{"formula": "CN₂SeSr₆", "sg": "P4/mmm, No. 123", "xc": "HSE06", "calculated bandgap [eV]": 0.50}
{"formula": "Mg₃SSe₂", "sg": "Imm2, No. 44", "xc": "PBEsol", "calculated bandgap [eV]": 2.51}
{"formula": "SiC7", "sg": "P-43m", "xc": "HSE06", "calculated bandgap [eV]": 3.75}
{"formula": "BrFe₂P", "sg": "P4mm, No. 99", "case": "without spin polarization", "xc": "LDA (VWN)", "calculated bandgap [eV]": 0.00}
{"formula": "CuPt-ordered InGaSb2", "sg": "R3m", "case": "+0.75% biaxial strain in the (0001) plane", "observed": "unstrained Ga0.5In0.5Sb (alloy, F-43m): band gap = 0.43 eV", "xc": "PBEsol", "calculated bandgap [eV]": 0.00}
{"formula": "α-Sn", "sg": "Fd-3m, No. 227", "case": "under biaxial strain of +1.5% in the (001) plane", "observed": "unstrained Sn (Fd-3m): band gap = 0 eV (at an unstated temperature)", "xc": "LDA", "calculated bandgap [eV]": 0.00}
{"formula": "Ag₃CsO₂", "sg": "P-3m1, No. 164", "xc": "HSE06@PBE", "calculated bandgap [eV]": 2.55}
{"formula": "CsKMgSe₂", "sg": "P-4m2, No. 115", "xc": "PBE0@PBE", "calculated bandgap [eV]": 3.19}